r2SCAN+DMFT at 600 K with a fixed double counting, paramagnetic run on τ-manganese aluminum, double counting: fixed, bands: r2scan, kelvin: 600 finished: paramagnet's gap by DMFT = 0.0 eV, paramagnet's largest lasting local moment along one axis by DMFT = 2.36 μB, largest instantaneous local moment along one axis by DMFT = 2.82 μB
r2SCAN+U run on Ni₃Fe₈TeO₁₈ in Pc finished: shear modulus = 86 GPa, Young's modulus = 225 GPa
r2SCAN+U run on CdFe₄V₂O₁₂ in P1 finished: largest atomic moment = 3.98 μB, magnetisation = 0.00 T, lead of parallel spins over the best other order = -35 meV per magnetic atom
r2SCAN+rVV10 run on SnIrTeSe₆ in P3̄1c finished: energy of formation = -0.3 eV/atom
r2SCAN+U run on SrNiIn₂O₅ in Pbam (remark: the magnetic order is undecided) finished: largest atomic moment = 1.70 μB, magnetisation = 0.00 T, lead of parallel spins over the best other order = -0.4 meV per magnetic atom
DFT (r2SCAN) run on Mg₂Pd₆Pt in P4₂/mnm finished: energy of formation = -0.4 eV/atom
DFT (r2SCAN) run on PbSi6 in P-3m1 finished: volume = 22 Å³/atom
r2SCAN+rVV10 run on GeMoO5 in P4/n, no spin finished: calculated band gap = 2.6 eV
r2SCAN+rVV10 run on Hf2PNS in P3m1 finished: volume = 17 Å³/atom
DFT (r2SCAN) run on Co₂Pd₁₄S₇ in Fmm2 finished: density = 8.53 g/cm³, energy above competing phases = 26 meV/atom, cohesive energy = 4.10 eV/atom, states at Fermi level = 0.27 per eV per atom
DFT (r2SCAN) run on Nb3Mo2C in P4132 finished: density = 8.72 g/cm³, energy above competing phases = 265 meV/atom, cohesive energy = 6.45 eV/atom, states at Fermi level = 0.82 per eV per atom
r2SCAN+U run on NiV2O6 in P42/mnm finished: largest atomic moment = 1.64 μB, magnetisation = 0.00 T, lead of parallel spins over the best other order = -3.2 meV per magnetic atom
DFT (r2SCAN) run on iron orthosilicate in C2/m (remark: the magnetic order is undecided) finished: largest atomic moment = 3.23 μB, magnetisation = 0.00 T; vs measured: Fe2SiO4 (olivine, Pnma): ordered moment = 4.27 μB (for Fe, 40 K, neutron powder diffraction)
r2SCAN+U run on Ni₃IrO₅ in Pm finished: volume = 10 Å³/atom
r2SCAN+rVV10 run on NiScSe in P1̄ finished: density = 5.56 g/cm³, energy above competing phases = 79 meV/atom, cohesive energy = 5.15 eV/atom, states at Fermi level = 0.53 per eV per atom
DFT (PBEsol) run on NbCo₃P₂ in Pmmn finished: energy of formation = -0.8 eV/atom
r2SCAN+rVV10 run on Ni₃CdZn₄ in I4̄2m, (310) face, non-spin-polarized (remark: perhaps lowered by a distortion) finished: surface energy = 0.3 J/m2
DFT (r2SCAN) run on Sc2Au4ZnAl in P-3m1, (11-21) surface finished: surface energy = 1.4 J/m2
r2SCAN+rVV10 run on zirconium disulfide in Fd3̄m finished: density = 3.68 g/cm³, cohesive energy = 5.83 eV/atom; vs measured: ZrS2 (P-3m1): cohesive energy = 5.98 eV per atom (heats of formation); ZrS2 (hexagonal, P-3m1): density = 3.82 g/cm³ (theoretical density)
DFT (r2SCAN) run on Zr₂GeO₂ in P3̄m1 finished: net moment = 0.0 μB/atom
r2SCAN+rVV10 run on CrOsO₄ in I4₁md finished: density = 8.31 g/cm³, energy above competing phases = 7 meV/atom, cohesive energy = 5.68 eV/atom
DFT (r2SCAN) run on Ba3Sc2P4 in Pnnm finished: net moment = 0.0 μB/atom
r2SCAN+rVV10 run on PbCrO4 in P21/c, (010) surface, no spin finished: surface energy = 0.5 J/m2
DFT (PBEsol) run on Cr₂CAs in P6₃/mmc finished: density = 7.27 g/cm³, energy above competing phases = 63 meV/atom, states at Fermi level = 0.92 per eV per atom